Mg2Sc3AlO8 (R-3m) by DD-r2SCANH → calculated energy band gap 7.33 eV
Os3As2 (P-3m1) by HISS → calculated energy band gap 0.00 eV
GeTiO4 (Pmma), in the HfTiO4 lattice by revTPSS → calculated energy band gap 2.00 eV
Ni2C (P-62m) by HISS → calculated energy band gap 0.00 eV
Pt2Mo-type VNi2 (Immm), -2.4% equibiaxial strain in (001), other strain components zero by HSE06 → calculated energy band gap 0.00 eV
ScNaF4 (P4/mmm) by PBEsol → calculated energy band gap 5.25 eV
MgRhPtAu (Pmmm) by HSE06 → calculated energy band gap 0.00 eV
HfTiS4 (C2/c) by HISS → calculated energy band gap 1.59 eV
FrLuTe2 (P63/mmc) by HISS → calculated energy band gap 2.32 eV
CdHgC4N4Se3S (P1) by HSE06 → calculated energy band gap 3.34 eV
Cu2Al7 (P-31m) by HISS → calculated energy band gap 0.00 eV
Ba2SnS4 (Ama2) by r2SCAN+D3(BJ) → calculated energy band gap 3.01 eV
Ti5Rh4Al (P4/mmm) by HSE06 → calculated energy band gap 0.00 eV
Ta5W (C2/m) by OFR2 → calculated energy band gap 0.00 eV
Ag2S3Mo3O16 (C2) by LDA → calculated energy band gap 1.81 eV
Cs2ScLuS4 (P-3m1) by HSE12 → calculated energy band gap 3.18 eV
BaAl2B2O7 (R32), on the lattice of BaSb2B2O7 by HSE06 → calculated energy band gap 4.16 eV; vs experiment: unstrained BaAl2B2O7 (R32): optical gap 6.19 eV
YTa2Si2C (P4/mmm) by optB88-vdW → calculated energy band gap 0.00 eV
KNa3TiS4 (P-43m) by rSCAN → calculated energy band gap 2.96 eV
Zr5In3 (Cmmm) by HSE06 → calculated energy band gap 0.00 eV
tetragonal BiOI by LDA (VWN) → calculated energy band gap 1.43 eV; vs experiment: band gap 1.8 eV (PbFCl type, approximate)
B5N2Sb2As (Cm) by HSE06 → calculated energy band gap 0.00 eV
Y4Sn2N (I4/mmm), in the Y4Ge2N lattice by HISS → calculated energy band gap 0.00 eV
La4O (Pm-3m) by HSE06 → calculated energy band gap 0.00 eV
PbGe (Imm2), in the SnGe lattice by PBEsol → calculated energy band gap 0.00 eV
In2BiSbSe4 (P2/m), (001)-plane biaxial strain: -0.8% by HSEsol → calculated energy band gap 0.00 eV
Sn4S7Se (R3m), P = 3 GPa by sX-LDA → calculated energy band gap 1.30 eV
Au4H4SeS3 (Cm) by ωB97X → calculated energy band gap 6.62 eV
K3GeSe3 (C2/m), (010)-plane biaxial strain: -1.2% by HSE06 → calculated energy band gap 2.86 eV
InAlS3 (R3c), uniaxial ε_[0001] = -4.5%, ε⊥ = 0 by optB88-vdW → calculated energy band gap 1.79 eV
GaAl2BP4 (P3m1), (0001)-plane biaxial strain: +1.5% by DD-r2SCANH → calculated energy band gap 1.44 eV
NaRbTa2S4 (P-3m1) by DD-RSH-CAM → calculated energy band gap 1.22 eV